First-principles data

crystal & symmetry & system & functional & remark & cell volume per atom [Å³/atom] & expt. \\
\hline
Zr4B3C & Pm-3m & - & PET-OMAD-S (machine-learned potential) & - & 14 & - \\
Ga$_{7}$NP$_{3}$As$_{3}$ & R3m & at 4.5 GPa & r2SCAN & - & 19 & - \\
PdSi & Pm-3m & at 3 GPa & LDA & - & 13 & PdSi (Pnma) at ambient pressure: volume = 14.65 Å³/atom (diffraction) \\
scandium silver vanadium selenide Sc$_{3}$Ag$_{3}$VSe$_{8}$ & R-3m & - & HSE06 & doubtful & 23 & - \\
Cd8Al & I4/mmm & - & PBEsol & - & 21 & - \\
barium zinc arsenide BaZn$_{2}$As$_{2}$ & P-3m1 & - & r2SCAN-L & - & 24 & BaZn2As2 (Pnma): volume = 23.19 Å³/atom (diffraction) \\
Ge$_{9}$Sn & I-4 & - & PET-MAD-S 1.6 (machine-learned potential) & - & 24 & - \\
Ti2MoPt & P4/mmm & - & optB88-vdW & - & 16 & - \\
Zn4STe3 & R3m & - & r2SCAN & - & 26 & - \\
GeSi$_{5}$ & P-3m1 & +2% axial strain in the [0001] direction & GFN1-xTB (tight binding) & - & 23 & - \\
lithium vanadium telluride LiVTe$_{2}$ & P-6m2 & - & r2SCAN & - & 22 & - \\
niobium molybdenum telluride NbMoTe$_{4}$ & R3m & at 1.5 GPa & r2SCAN+rVV10 & - & 25 & - \\